r2SCAN predicts that N3 W2 in P63/mmc has a volume of 11.5 Å3/atom.
r2SCAN gives N7 Zr6 in C2/m a volume of 14.3 Å3/atom.
r2SCAN gives NaZn(CO3)(OH) in Pc a volume of 10.5 Å3/atom.
r²SCAN+rVV10 predicts that Pt2In3 in P-3m1 has a volume of 19.9 Å3/atom.
r2SCAN gives Eu1 Se2 in P4/nmm a volume of 24.6 Å3/atom.
r²SCAN+rVV10 predicts that half-Heusler MgPtSb has a volume of 20.6 Å3/atom.
r2SCAN gives Ba2CaC6O6N6 in R-3 a volume of 12.4 Å3/atom. As measured, it has a volume of 12.32 Å³/atom (153 K, diffraction).
r2SCAN predicts that LaRuGa in Pnma has a volume of 20.5 Å3/atom.